{"compound": "Al₂CrS₂Se₂", "space_group": "C2/m", "method": "r²SCAN+rVV10", "ρ [g/cm3]": 3.45, "formation energy with respect to competing phases [meV/atom]": 67, "cohesive energy (E_coh) [eV/atom]": 4.24}
{"compound": "Ca₂NiY", "space_group": "Cmcm", "method": "r2SCAN", "net magnetic moment μ [μ_B/atom]": 0.00}
{"compound": "AsO₃Tl", "space_group": "P3̄1c", "method": "r²SCAN+rVV10", "ρ [g/cm3]": 6.99, "formation energy with respect to competing phases [meV/atom]": -28, "cohesive energy (E_coh) [eV/atom]": 4.08}
{"compound": "rubidium lead trifluoride (RbPbF₃)", "space_group": "Pmmn", "method": "r2SCAN", "calculated band gap [eV]": 4.62}
{"compound": "AsCsHgS₄", "space_group": "I4̄", "method": "HSE06", "calculated Eg^dir [eV]": 3.37}
{"compound": "FeGa3O6", "space_group": "Cm", "method": "r2SCAN", "calculated Eg^dir [eV]": 2.47, "measured": "Ga1.5Fe0.5O3 (alloy, C2/m): smallest direct gap 3.68 eV (film, doped, optical transmission)"}
{"compound": "AgCuF₄K", "space_group": "I4̄m2", "method": "r²SCAN+rVV10", "ρ [g/cm3]": 4.39, "cohesive energy (E_coh) [eV/atom]": 3.59}
{"compound": "CCl₃N", "space_group": "Cmc2₁", "method": "r²SCAN+D4", "lattice energy UL [kJ/mol]": 43.2, "E_latt (no dispersion correction) [kJ/mol]": 19.7}
{"compound": "BC₃K₂N₃", "space_group": "Fdd2", "method": "r2SCAN", "net magnetic moment μ [μ_B/atom]": 0.00}
{"compound": "Li₅OP", "space_group": "C2/m", "method": "r²SCAN+rVV10", "ρ [g/cm3]": 1.68, "formation energy with respect to competing phases [meV/atom]": 36, "cohesive energy (E_coh) [eV/atom]": 3.35}
{"compound": "GaGeNp", "space_group": "Cc", "method": "r2SCAN", "E_f [eV/atom]": -0.58}
{"compound": "HfMoIr6", "space_group": "Fm-3m", "method": "r2SCAN", "E_f [eV/atom]": -0.60}
{"compound": "RbS₅ScZn₃", "space_group": "R3m", "method": "HSEsol", "calculated Eg^dir [eV]": 3.25, "ρ [g/cm3]": 3.84, "formation energy with respect to competing phases [meV/atom]": 31}
{"compound": "disodium tetraborate (Na₂B₄O₇)", "space_group": "P312", "method": "PBE", "net magnetic moment μ [μ_B/atom]": 0.00}
{"compound": "O₃Pb₂Rb₂", "space_group": "R3̄m", "method": "r²SCAN+rVV10", "ρ [g/cm3]": 6.31, "formation energy with respect to competing phases [meV/atom]": 31, "cohesive energy (E_coh) [eV/atom]": 3.74}
{"compound": "Bi₂LiO₆Sb", "space_group": "C2/c", "method": "HSE06", "average volume per atom [Å³ per atom]": 13.2}
{"compound": "BeCu₂I₄", "space_group": "I4̄", "method": "HSE06+D3", "calculated band gap [eV]": 3.88}
{"compound": "Br₂IMo", "space_group": "Cmcm", "method": "r²SCAN+U", "average volume per atom [Å³ per atom]": 35.9}
{"compound": "chromic fluoride (CrF₃)", "space_group": "Pm3̄m", "method": "PBE", "largest site-resolved magnetic moment [μB]": 2.32, "saturation magnetization [T]": 0.00, "energy by which FM order is favored over the best competing order [meV per magnetic atom]": -107, "measured": "CrF3 (R-3c): ordered moment 3 μB (for Cr, 4.2 K)"}
{"compound": "CaY2Se4", "space_group": "P2/m", "method": "HSEsol", "net magnetic moment μ [μ_B/atom]": 0.00}
{"compound": "BaC₂FeO₆", "space_group": "R3̄", "method": "r2SCAN", "ρ [g/cm3]": 4.19, "formation energy with respect to competing phases [meV/atom]": 29, "cohesive energy (E_coh) [eV/atom]": 5.82}
{"compound": "SrTeO4", "space_group": "Pbcn", "method": "r²SCANh", "calculated Eg^dir [eV]": 4.22, "calculated band gap including spin-orbit coupling [eV]": 4.21, "ρ [g/cm3]": 5.05, "formation energy with respect to competing phases [meV/atom]": -112}
{"compound": "C₃FeLu₄", "space_group": "Pm3̄m", "method": "r2SCAN", "E_f [eV/atom]": 0.18}
{"compound": "Hg4CoI10", "space_group": "I-4", "method": "r²SCAN+U", "remark": "the magnetic order is undecided", "largest site-resolved magnetic moment [μB]": 2.60, "saturation magnetization [T]": 0.04, "energy by which FM order is favored over the best competing order [meV per magnetic atom]": 0.0}